{"compound": "anatase-type ZrO2", "space_group": "I41/amd", "method": "r2SCAN+rVV10", "volume [Å³/atom]": 14.3, "experimental value": "ZrO2 (P21/c): volume 11.88 Å³/atom (diffraction)"}
{"compound": "HgTaS2", "space_group": "P63/mmc", "method": "r²SCAN", "volume [Å³/atom]": 22.6}
{"compound": "GeAsTe", "space_group": "P-3m1", "method": "vdW-DF3-opt2", "volume [Å³/atom]": 25.4}
{"compound": "Rb2Pb2O3", "space_group": "R-3m", "method": "HSE06", "volume [Å³/atom]": 25.0}
{"compound": "FeRh3", "space_group": "P63/mmc", "method": "r²SCAN", "volume [Å³/atom]": 13.4}
{"compound": "Mo8P5", "space_group": "Pm", "method": "r²SCAN", "volume [Å³/atom]": 14.3, "experimental value": "volume 14.29 Å³/atom (diffraction)"}
{"compound": "RuRhSb2", "space_group": "P21/c", "method": "r²SCAN", "volume [Å³/atom]": 18.5}
{"compound": "CsNb2HO5", "space_group": "Imm2", "system": "spin-paired calculation", "method": "r²SCAN", "volume [Å³/atom]": 16.1}